According to PBE+D3(BJ), PtS2 (P-3m1) (+0.8% uniaxial strain along [1-100]) (remark: without LO-TO splitting) has a maximum zone-center phonon frequency (no LO-TO splitting) of 331 cm^-1. When PtS2 (P-3m1) is measured, the highest zone-centre phonon is 343 cm⁻¹ (film, Raman).

At the r2SCAN level, intermetallic MgTiAgTl (F4̄3m) (on the lattice of MgHfAgTl) (remark: doubtful; without LO-TO splitting) shows a maximum zone-center phonon frequency (no LO-TO splitting) of 195 cm^-1.

At the rSCAN level, zinc-blende CdTe (F-43m) (+1.2% uniaxial strain along [001]) (remark: without LO-TO splitting) shows a maximum zone-center phonon frequency (no LO-TO splitting) of 137 cm^-1. Measurements on unstrained CdTe (F-43m) find a highest zone-centre phonon of 141 cm⁻¹ (Raman scattering).

According to BLYP+D3(BJ), CdCl2-type Cl₂Mg (at 2 GPa) (remark: without LO-TO splitting) has a maximum zone-center phonon frequency (no LO-TO splitting) of 370 cm^-1.

According to PET-OMat-S (machine-learned potential), zinc-blende CdO (-1.5% biaxial strain in the (001) plane) (remark: without LO-TO splitting) has a maximum zone-center phonon frequency (no LO-TO splitting) of 332 cm^-1. As measured, unstrained CdO (rocksalt, Fm-3m) has a highest zone-centre phonon of 262 cm⁻¹ (infrared measurements).

According to SevenNet-0 (machine-learned potential), PtNi3Ga4 (Cmmm) (remark: doubtful: it relaxed to a cell whose proportions differ from the given one's by over 8%; without LO-TO splitting) has a maximum zone-center phonon frequency (no LO-TO splitting) of 231 cm^-1.

According to rev-vdW-DF2, a two-dimensional structure of WTe₂ (tungsten telluride) (remark: without LO-TO splitting) has a maximum zone-center phonon frequency (no LO-TO splitting) of 241 cm^-1.

At the LDA level, 1T-PtSe₂ (P3̄m1) (remark: without LO-TO splitting) shows a maximum zone-center phonon frequency (no LO-TO splitting) of 221 cm^-1.

At the PBE level, rock-salt BrRb (Fm3̄m) (-1.5% biaxial strain in the (110) plane) (remark: without LO-TO splitting) shows a maximum zone-center phonon frequency (no LO-TO splitting) of 87 cm^-1. As measured, BrRb (Fm-3m) has a highest zone-centre phonon of 88 cm⁻¹ (film, far-infrared transmission).

At the GFN1-xTB (tight binding) level, ordered Si₀.₅Ge₀.₅ (Pmma) (+2.4% biaxial strain in the (100) plane, other dimensions held) (remark: without LO-TO splitting) shows a maximum zone-center phonon frequency (no LO-TO splitting) of 398 cm^-1. In the lab, Si0.5Ge0.5 (diamond-type random alloy, Fd-3m) shows a highest zone-centre phonon of 490 cm⁻¹ (film, 300 K, Raman scattering).

According to PBEsol, ordered Cd₀.₅Zn₀.₅Te (P4̄m2) (remark: without LO-TO splitting) has a maximum zone-center phonon frequency (no LO-TO splitting) of 173 cm^-1.

According to PBE, ordered Sn₀.₅Si₀.₅O₂ (P3̄m1) (remark: without LO-TO splitting) has a maximum zone-center phonon frequency (no LO-TO splitting) of 1096 cm^-1.

According to PET-OMat-S (machine-learned potential), intermetallic RuCuTi₂ (P4/mmm) (remark: without LO-TO splitting) has a maximum zone-center phonon frequency (no LO-TO splitting) of 320 cm^-1.

According to r2SCAN, As₄IKO₆ (P6/mmm) (remark: without LO-TO splitting) has a maximum zone-center phonon frequency (no LO-TO splitting) of 784 cm^-1.

According to r2SCAN, TiGe2O6 (C2) (remark: without LO-TO splitting) has a maximum zone-center phonon frequency (no LO-TO splitting) of 975 cm^-1.

At the SevenNet-l3i5 (machine-learned potential) level, Ba₂TiRuO₆ (barium titanium ruthenium oxide) (P4/mmm) (remark: without LO-TO splitting) shows a maximum zone-center phonon frequency (no LO-TO splitting) of 587 cm^-1.

At the WC level, Si-III (at 1.5 GPa) (remark: without LO-TO splitting) shows a maximum zone-center phonon frequency (no LO-TO splitting) of 468 cm^-1. Experimentally, Si (diamond cubic, Fd-3m) at ambient pressure has a highest zone-centre phonon of 520 cm⁻¹ (single crystal, micro-Raman).

According to MACE-MPA-0 (machine-learned potential), ordered Sn₀.₃Ge₀.₃Si₀.₄ (Imm2) (remark: without LO-TO splitting) has a maximum zone-center phonon frequency (no LO-TO splitting) of 356 cm^-1.

At the PBE level, intermetallic AuSn₃ (Pm3̄m) (remark: without LO-TO splitting) shows a maximum zone-center phonon frequency (no LO-TO splitting) of 109 cm^-1.

At the SevenNet-l3i5 (machine-learned potential) level, NbTaTi6Si8 (Pmm2) (remark: without LO-TO splitting) shows a maximum zone-center phonon frequency (no LO-TO splitting) of 346 cm^-1.

At the PBEsol level, a two-dimensional structure of MoSe₂ (molybdenum selenide) (+1% uniaxial strain along a shortest lattice vector) (remark: without LO-TO splitting) shows a maximum zone-center phonon frequency (no LO-TO splitting) of 354 cm^-1.

At the GFN1-xTB (tight binding) level, TiN (titanium nitride) (+1.5% uniaxial strain along [110]) (remark: without LO-TO splitting) shows a maximum zone-center phonon frequency (no LO-TO splitting) of 300 cm^-1.

According to MACE-MPA-0 (machine-learned potential), wurtzite AlSb (at 0.5 GPa) (remark: without LO-TO splitting) has a maximum zone-center phonon frequency (no LO-TO splitting) of 282 cm^-1. Experimentally, AlSb (F-43m) at ambient pressure has a highest zone-centre phonon of 319 cm⁻¹ (infrared reststrahlen reflectivity).

According to PET-MAD-S 1.6 (machine-learned potential), LaPd₂Si₂ (lanthanum palladium silicide) (I4/mmm) (remark: without LO-TO splitting) has a maximum zone-center phonon frequency (no LO-TO splitting) of 303 cm^-1.

At the PET-OMat-S (machine-learned potential) level, GaAs (gallium arsenide) (-1.6% biaxial strain in the (001) plane) (remark: without LO-TO splitting) shows a maximum zone-center phonon frequency (no LO-TO splitting) of 259 cm^-1. Experiment gives unstrained GaAs (F-43m) a highest zone-centre phonon of 268.2 cm⁻¹ (far-infrared ellipsometry).

At the PET-OMAD-S (machine-learned potential) level, RbCdSb (P4/nmm) (remark: without LO-TO splitting) shows a maximum zone-center phonon frequency (no LO-TO splitting) of 138 cm^-1.

At the SevenNet-l3i5 (machine-learned potential) level, SnTiN₂ (tin titanium nitride) (R3̄m) (remark: without LO-TO splitting) shows a maximum zone-center phonon frequency (no LO-TO splitting) of 509 cm^-1.

At the RPBE level, rock-salt ZrN (Fm-3m) (remark: without LO-TO splitting) shows a maximum zone-center phonon frequency (no LO-TO splitting) of 464 cm^-1.

At the GFN1-xTB (tight binding) level, ordered InP₀.₅As₀.₅ (P4̄m2) (remark: without LO-TO splitting) shows a maximum zone-center phonon frequency (no LO-TO splitting) of 327 cm^-1.

At the optB88-vdW level, 3R-S₂W (R3m) (remark: without LO-TO splitting) shows a maximum zone-center phonon frequency (no LO-TO splitting) of 424 cm^-1. Experimentally, S2W (P63/mmc) has a highest zone-centre phonon of 438 cm⁻¹ (at 300 K, by infrared reflectance, on a pressed pellet).

According to PBEsol, WP (tungsten phosphide) (P6̄m2) (remark: without LO-TO splitting) has a maximum zone-center phonon frequency (no LO-TO splitting) of 401 cm^-1.

At the PBE+D3(BJ) level, ordered Hf₀.₅Zr₀.₅F₄ (C222) (remark: without LO-TO splitting) shows a maximum zone-center phonon frequency (no LO-TO splitting) of 544 cm^-1.